Computed values

According to HSE06+D3, 1T-HfSe₂ in P3̄m1 has a calculated minimum direct band gap of 2.235 eV and a direction-averaged hole mass mh (harmonic mean) of 0.262 mₑ. In the lab, it shows a smallest direct gap of 2.02 eV (1T, reflectivity).

At the GGA-PBEsol level, Co1 Ge1 Pt3 Si3 in Pm (ε_biax = -2.4% in the (010) plane) shows a density of electronic states g(E) within roughly 0.2 eV on either side of the Fermi level of 0.257 states/eV per atom, a strain-induced change in total energy of 13.12 meV per atom and an average in-plane stress (tensile positive) of -6.156 GPa.